crystal & symmetry & system & measured & method & remark & result \\
\hline
trigonal FeAlNAs & P3m1, no. 156 & - & - & PBE & not the ground state & energy of formation 0.10 eV per atom \\
cubic zinc tungsten oxide (Zn6WO8) & Fm-3m, no. 225 & - & - & HSE03 & - & computed band gap 0.00 eV \\
orthorhombic cesium lead tin fluoride (CsPbSnF5) & Fmmm, no. 69 & - & - & LDA & - & energy of formation -2.63 eV per atom \\
tetragonal Ga2NAs & P-4m2, no. 115 & +2.25% shear strain between [100] and [001] & - & PET-OMAD-S (machine-learned potential) & - & lowest optical phonon at the zone centre (negative if imaginary) 110.5 cm⁻¹ \\
tetragonal scandium copper chromium sulfide (ScCuCr2S4) & P4/mmm, no. 123 & - & - & r2SCAN & - & computed band gap 0.00 eV \\
monoclinic Nb3AsP2 & Cm, no. 8 & +1.5% biaxial strain in the (001) plane & - & PET-OMAD-S (machine-learned potential) & - & volume 16.4 Å³ per atom \\
HgZn5S6 & P3m1 & - & - & mBJ & - & hole mass (harmonic mean over directions) 0.800 m_e \\
CdZnTe2 & P3m1 & +0.8% uniaxial strain along [1-100] & - & PBEsol & - & mean transverse strain -0.245 % \\
cubic Pd-Fe compound Pd3Fe & Pm-3m, no. 221 & on the lattice of Co3Fe & - & EAM (force field) & - & shear modulus (Hill average) 95.08 GPa; Young's modulus (Hill average) 267.3 GPa; elastic constant C11 520.8 GPa; elastic constant C12 449.4 GPa; elastic constant C44 178.8 GPa; Poisson's ratio (Hill average) 0.406 \\
hexagonal lanthanum aluminum carbide (LaAl3C3) & P63/mmc, no. 194 & at 3 GPa & - & PBEsol & - & computed band gap 0.00 eV \\
tin selenide (SnSe2) & - & sheet, +3% biaxial strain in its plane & - & PBEsol & - & mean electron mass 0.33 electron masses \\
Ga5AlN6 & Cm & +2.4% biaxial strain in the (010) plane & - & PBEsol & - & mean electron mass 0.17 electron masses \\
MgGeO3 ilmenite & - & - & MgGeO3 (Pbca): optical gap 5.68 eV (polycrystal, 295 K, diffuse reflectance) & HSE03 & - & computed smallest direct gap 5.946 eV \\
rhombohedral manganese telluride (Mn2Te3) & R-3, no. 148 & - & - & PET-OMat-S (machine-learned potential) & - & shear modulus (Hill average) 20.45 GPa; Young's modulus (Hill average) 51.51 GPa; Poisson's ratio (Hill average) 0.259; longitudinal speed of sound in a polycrystal 3.141 km/s; transverse speed of sound in a polycrystal 1.791 km/s; elastic Debye temperature 200.9 K \\
Mn2FeTe3 & R32 & -0.75% biaxial strain in the (0001) plane & - & PBEsol & - & density of states within about 0.4 eV of the Fermi level 1.025 states/eV per atom; spin polarisation near the Fermi level -41.56 %; largest spin moment on one atom 3.578 μB \\
tetragonal lanthanum scandium aluminum oxide (LaScAl2O6) & I-42m, no. 121 & - & - & MACE-MPA-0 (machine-learned potential) & - & lowest optical phonon at the zone centre (negative if imaginary) -223.7 cm⁻¹ \\
tantalum sulfide (TaS2) & - & sheet & - & revPBE+SOC & - & density of states within about 0.2 eV of the Fermi level 0.501 states/eV per atom \\
tetragonal strontium hafnium tin oxide (Sr3Hf2SnO9) & P4/mmm, no. 123 & +5.4% shear strain between [110] and [001] & - & HSE06@PBE & - & computed smallest direct gap 4.655 eV \\
tetragonal Na5AsF2 & P4/mmm, no. 123 & at 12 GPa & - & PBE+D3(BJ) & - & lattice constant a 4.251 Å; lattice constant c 6.661 Å; density 3.144 g/cm³; mean distance to the nearest neighbour 2.227 Å; mean distance from the As site to its 12 nearest neighbours 2.882 Å \\
La2NiInSb4 & P-4m2 & - & - & PBEsol & - & volume 25.2 Å³ per atom \\
tetragonal TiH2 & - & -1% biaxial strain in the (110) plane & unstrained TiH2 (I4/mmm): volume 7.25 Å³/atom (diffraction) & PBEsol & - & volume 6.9 Å³ per atom \\
hexagonal VSiC2 & P63mc, no. 186 & on the lattice of TaSiC2 & - & PBEsol & - & density of states within about 0.2 eV of the Fermi level 0.584 states/eV per atom \\
Ni & Fm-3m & spins alternating (111) planes & Ni (Fm-3m): volume 10.94 Å³/atom (293 K, diffraction) & PBEsol & - & volume 10.3 Å³ per atom \\
orthorhombic Fe-Co-Pt-Ni compound FeCoPtNi & Pmmm, no. 47 & +2% biaxial strain in the (001) plane & - & PET-OMat-S (machine-learned potential) & - & volume 12.6 Å³ per atom \\
cubic PbZrO3 & Pm-3m, no. 221 & - & - & r2SCANh & - & computed band gap 3.51 eV \\
rhombohedral indium gallium aluminum oxide (In2GaAlO6) & R3, no. 146 & - & - & HSE06@PBE & - & computed band gap 3.76 eV \\
tetragonal cobalt nickel silicide (CoNiSi4) & P4/nmm, no. 129 & +3.6% shear strain between [001] and [100] & - & RPBE & - & density of states within about 0.4 eV of the Fermi level 0.225 states/eV per atom; energy relative to the unstrained cell 5.227 meV/atom; shear stress 3.418 GPa \\
tetragonal Mo-Cu compound MoCu & P4/mmm, no. 123 & - & - & PBE & - & density 9.521 g/cm³; mean distance to the nearest neighbour 2.593 Å; lattice constant a 2.593 Å; lattice constant c 4.137 Å; mean distance from the Mo site to its 12 nearest neighbours 2.707 Å \\
MoReS4 & Cm & +2.4% uniaxial strain along [010] & - & PBEsol & - & density of states within about 0.2 eV of the Fermi level 0.505 states/eV per atom \\
cubic zinc telluride (ZnTe) & F-43m, no. 216 & -3% uniaxial strain along [110] & unstrained ZnTe (F-43m): volume 28.22 Å³/atom (diffraction) & PBE & - & volume 29.1 Å³ per atom \\
orthorhombic CsPbBr3 & Pnma & +2.4% biaxial strain in the (001) plane & - & PET-OMAD-S (machine-learned potential) & - & energy relative to the unstrained cell 3.079 meV/atom; mean in-plane stress, positive in tension 0.540 GPa \\
Co2NBr & P3m1 & - & - & PBE & doubtful & energy of formation 0.20 eV per atom \\